Benchmark for RbNH2SO3 (Pbca)

Volume
- calculated, r²SCAN: 13.08 Å³/atom
- lab: 13.11 Å³/atom (298 K, diffraction)